- Bi2S3, sheet, +2.4% biaxial strain in its plane: HSE06@PBE calculated Eg 1.5 eV
- low quartz (silicon(IV) oxide): DFT-PBEsol D_calc 2.578 g/cm3, ⟨dNN⟩ 1.621 angstrom, cell parameter a 4.958 angstrom, lattice parameter c 5.453 angstrom, smallest separation between any silicon atom and another atom 1.621 angstrom [experiment: density = 2.65 g/cm³ (β-quartz (low-temperature form, trigonal), 293 K), a = 4.9, c = 5.39 Å (quartz)]
- BaB2ZrO6 (R-3), +1% biaxial strain in the (0001) plane: DFT-PBEsol electron band mass 1.13 m_0
- Nb2CN (Imm2): DFT-PBE volume per atom 11 Å³/atom
- TiMn2 (P63/mmc): DFT-PBEsol D_calc 7.171 g/cm3, ⟨dNN⟩ 2.441 angstrom, cell parameter a 4.674 angstrom, lattice parameter c 7.721 angstrom, average nearest-neighbor distance at the 6-coordinate Mn site 2.359 angstrom [experiment: a = 4.82, c = 7.915 Å (diffraction)]
- BiSbSeTe2 (Imm2): DFT-PBE average DOS within approximately ±0.2 eV of the Fermi level 0.628 states/eV per atom
- GaAlO3 (Cm), -1% biaxial strain in the (001) plane: optB88-vdW calculated Eg 3.4 eV [experiment: GaAlO3 (alloy, R-3c): band gap = 6.45 eV (film, XPS energy-loss onset)]
- ZrIrSi2 (Pmc21): DFT-PBEsol ΔHf -0.6 eV per atom
- Zn4CdMgO6 (P2/m), (001)-plane biaxial strain: +1.6%: DFT-r2SCAN electron band mass 0.21 m_0
- alpha-trisilicon tetranitride (P31c), (0001)-plane biaxial strain: -1%: HSE06@PBE calculated lowest direct bandgap 6.391 eV [experiment: unstrained Si3N4 (P31c): optical gap = 5.6 eV (powder, diffuse reflectance edge)]
- ordered Hf0.5Zr0.5Se2 (P-4m2): DFT-PBE (remark: doubtful) lowest optical phonon frequency at Γ (imaginary shown as negative) -49.57 1/cm
- NbZr2HfO8 (Pmm2), ε_[100] = +3%, uniaxial: DFT-PBEsol cell parameter a 3.668 angstrom, b-axis lattice constant 3.505 angstrom, lattice parameter c 10.19 angstrom, D_calc 7.373 g/cm3, ⟨dNN⟩ 2.059 angstrom, minimum first-shell distance around Hf 2.046 angstrom
- SnHfO4 (Cmmm), ε_[010] = -1%, uniaxial: PET-MAD-S 1.6 (machine-learned potential) strain energy per atom 1.612 meV atom⁻¹, applied uniaxial stress (σ > 0 for tension) -4.220 GPa
- Pb3Si3N8 (R3): DFT-PBEsol volume per atom 13 Å³/atom
- Sr2FeTaO6 (P4/mmm), +2.25% shear strain between [100] and [001]: DFT-PBEsol average DOS within approximately ±0.2 eV of the Fermi level 0.267 states/eV per atom, spin polarisation near the Fermi level -42.85 %, highest spin magnetic moment among all atomic sites 3.035 μ_B, strain energy per atom 1.619 meV atom⁻¹, shear stress component 1.880 GPa
- ordered Ge0.75Si0.25 (C2/m), ε_[001] = +2%, uniaxial: MACE-MPA-0 (machine-learned potential) (remark: without LO-TO splitting) highest phonon wavenumber at q = 0 (without LO–TO splitting) 401 1/cm
- TaN (P63/mmc), -4.5% biaxial strain in the (0001) plane, other dimensions held: PET-OMat-S (machine-learned potential) lowest optical phonon frequency at Γ (imaginary shown as negative) 139.4 1/cm
- SrRuO3 (I4/mcm): DFT-PBE average DOS within approximately ±0.2 eV of the Fermi level 0.437 states/eV per atom, spin polarisation near the Fermi level -36.00 %, relative energy E_rel (reference: Cmcm structure) -34.07 meV atom⁻¹
- MgSnO2, ultrathin sheet, uniaxially strained by +3% along a shortest lattice vector, transverse dimensions unchanged: PBE+D3 calculated lowest direct bandgap 3.172 eV
- ordered In0.5Ga0.5N (P3m1): GFN1-xTB (tight binding) Voigt–Reuss–Hill shear modulus 37.59 GPa, Young's modulus E in the Hill approximation 98.46 GPa, c11 136.9 GPa, c12 59.78 GPa, c13 54.64 GPa, c33 165.5 GPa
- MnAuKS2 (I-4m2): DFT-PBE (remark: not the ground state) magnetic moment per atom 1.0 μ_B/atom
- 2H-molybdenum(IV) telluride (P63/mmc), ε_[1-100] = +2.4%, uniaxial: DFT (LDA) volume per atom 24 Å³/atom [experiment: unstrained MoTe2 (P63/mmc): volume = 24.96 Å³/atom (diffraction)]
- GaZn5 (P-6m2): PBEsol+D3(BJ) calculated Eg 0.0 eV
- BaMn2Bi2 (I4/mmm), on the lattice of BaMn2Sb2: revTPSS (remark: doubtful) average DOS within approximately ±0.2 eV of the Fermi level 0.161 states/eV per atom